Calculated properties

We ran DFT-PBEsol on substitutional P on the S site (P_S) (next to 1 Zn) in Y4MgZnS8 (space group F-43m) (6.25% P) (remark: doubtful) and found that its calculated maximum bandgap in the neighbourhood of the Fermi energy is 0.385 eV.
When MgZnGe2O6 (space group R3) is calculated with BLYP, the calculated maximum bandgap in the neighbourhood of the Fermi energy is 2.756 eV and the calculated electronic gap between occupied and empty levels is 2.756 eV.
When Li4TiO4 (space group Cmcm) is calculated with rev-vdW-DF2, the calculated maximum bandgap in the neighbourhood of the Fermi energy is 4.694 eV and the calculated electronic gap between occupied and empty levels is 4.694 eV.
When a neutral interstitial Li atom (Li_i) in α-quartz SiO2 (space group P3_121) (27-atom cell) is calculated with DFT-PBE, the calculated maximum bandgap in the neighbourhood of the Fermi energy is 5.416 eV and the calculated electronic gap between occupied and empty levels is 0.000 eV. Experimentally, undoped SiO2 (α-quartz, P3121) has a band gap of 8.9 eV.
When a neutral C-on-Si antisite defect (C_Si) (site 1 of 5) in SnSi5C6 (space group P3m1) (36-atom cell) is calculated with PBE+D3(BJ), the calculated maximum bandgap in the neighbourhood of the Fermi energy is 0.884 eV and the calculated electronic gap between occupied and empty levels is 0.884 eV.
When substitutional I on the Te site (I_Te) (site 4 of 4) in SnGe4SeTe4 (space group Cm) (1 in 12) is calculated with rVV10, the calculated maximum bandgap in the neighbourhood of the Fermi energy is 0.638 eV and the calculated electronic gap between occupied and empty levels is 0.000 eV.
We ran DFT-PBEsol on substitutional Pb on the In site (Pb_In) (site 2 of 3) in In3Ga4P7 (space group P1) (1 in 6) and found that its calculated maximum bandgap in the neighbourhood of the Fermi energy is 0.545 eV and its calculated electronic gap between occupied and empty levels is 0.000 eV.
When a neutral Ge vacancy (V_Ge) in TiGeO4 (space group P-42_1m) (24-atom cell) is calculated with DFT-r2SCAN, the calculated maximum bandgap in the neighbourhood of the Fermi energy is 1.482 eV and the calculated electronic gap between occupied and empty levels is 0.144 eV.
We ran DFT-r2SCAN on a neutral S-on-Bi antisite defect (S_Bi) in Bi2O2S (space group I4/mmm) (25-atom cell) and found that its calculated maximum bandgap in the neighbourhood of the Fermi energy is 1.242 eV and its calculated electronic gap between occupied and empty levels is 0.000 eV.
We ran HSE06@PBE on a neutral Zr-on-Hf antisite defect (Zr_Hf) in HfZrO4 (space group P-4m2) (24-atom cell) and found that its calculated maximum bandgap in the neighbourhood of the Fermi energy is 6.220 eV and its calculated electronic gap between occupied and empty levels is 6.220 eV.
When a neutral Al vacancy (V_Al) (4-fold site) in sillimanite (Al2SiO5) (32-atom cell) is calculated with DFT-PBEsol, the calculated maximum bandgap in the neighbourhood of the Fermi energy is 4.529 eV and the calculated electronic gap between occupied and empty levels is 0.088 eV. When undoped Al2SiO5 (Pnma) is measured, the band gap is 9.1 eV (single crystal, XPS valence edge plus core-level electron energy loss onset).
When Ir substituting for Ta (site 1 of 2) in LuScTa2O8 (space group P2) (1 in 4) is calculated with DFT-r2SCAN, the calculated maximum bandgap in the neighbourhood of the Fermi energy is 2.070 eV and the calculated electronic gap between occupied and empty levels is 0.181 eV.
When substitutional C on the N site (C_N) (site 4 of 4) in GaAl5N6 (space group R3) (4.17% C) is calculated with DFT-PBEsol, the calculated maximum bandgap in the neighbourhood of the Fermi energy is 3.063 eV and the calculated electronic gap between occupied and empty levels is 0.268 eV.
When a neutral O vacancy (site 5 of 6) in MgZnO2 (space group P3m1) (36-atom cell) is calculated with HSE06@PBE, the calculated maximum bandgap in the neighbourhood of the Fermi energy is 1.831 eV and the calculated electronic gap between occupied and empty levels is 1.831 eV. Measurements on Mg0.5Zn0.5O (alloy) find a band gap of 4.5 eV (film, metastable solid solution).
We ran optB88-vdW on a neutral Se vacancy (next to 3 W) in WMoS2Se2 (space group P3m1) (24-atom cell) and found that its calculated maximum bandgap in the neighbourhood of the Fermi energy is 0.411 eV and its calculated electronic gap between occupied and empty levels is 0.411 eV. When WMoS2Se2 (alloy, P63/mmc) is measured, the optical gap is 1.74 eV (nanostructure, UV-Vis absorbance).
When a neutral S vacancy (V_S) in GeS2 (space group Ibam) (under -2.4% of biaxial strain in the (001) plane, 36-atom cell) is calculated with PBE0@PBE, the calculated maximum bandgap in the neighbourhood of the Fermi energy is 2.637 eV and the calculated electronic gap between occupied and empty levels is 2.637 eV. Experimentally, undoped GeS2 (amorphous) has an optical gap of 3.2 eV (298 K, approximate).